{"compound": "ZrTa2Si6", "space_group": "C222", "system": "-1.6% biaxial strain in the (010) plane", "method": "LAK", "density of electronic states g(E) within roughly 0.2 eV on either side of the Fermi level [states/eV per atom]": 0.195}
{"compound": "dicobalt boride (Co2B)", "space_group": "I4/mcm", "observed": "ordered moment = 0.81 μB (single crystal, for Co, magnetometry)", "method": "PBEsol", "density of electronic states g(E) within roughly 0.2 eV on either side of the Fermi level [states/eV per atom]": 1.053, "spin polarization P close to the Fermi level [%]": -48.42, "largest on-site spin moment [μB]": 0.848}
{"compound": "Mn3Co3Pt2", "space_group": "P4mm", "method": "r2SCAN", "remark": "not the ground state", "density of electronic states g(E) within roughly 0.2 eV on either side of the Fermi level [states/eV per atom]": 0.543, "spin polarization P close to the Fermi level [%]": -38.09, "largest on-site spin moment [μB]": 3.845}
{"compound": "corundum divanadium trioxide", "space_group": "R-3c", "observed": "ordered moment = 1.2 μB (for V)", "method": "LAK", "remark": "not the ground state", "density of electronic states g(E) within roughly 0.2 eV on either side of the Fermi level [states/eV per atom]": 0.498, "largest on-site spin moment [μB]": 1.586}
{"compound": "NbWS4", "space_group": "P-6m2", "method": "r2SCAN", "density of electronic states g(E) within roughly 0.2 eV on either side of the Fermi level [states/eV per atom]": 0.443}
{"compound": "TiNbCu2", "space_group": "Pmm2", "system": "at 2 GPa", "method": "r2SCAN", "density of electronic states g(E) within roughly 0.2 eV on either side of the Fermi level [states/eV per atom]": 0.671, "⟨v_F⟩ [10⁵ m/s]": 3.998}
{"compound": "α-Zr", "space_group": "P63/mmc", "system": "+2% uniaxial strain along [11-20]", "method": "PBE", "density of electronic states g(E) within roughly 0.2 eV on either side of the Fermi level [states/eV per atom]": 1.045, "⟨v_F⟩ [10⁵ m/s]": 3.210, "strain energy E_s [meV per atom]": 2.630, "applied uniaxial stress (σ > 0 for tension) [GPa]": 1.803}
{"compound": "TaMoSeSTe2", "space_group": "P3m1", "method": "PBEsol+SOC", "density of electronic states g(E) within roughly 0.2 eV on either side of the Fermi level [states/eV per atom]": 0.514}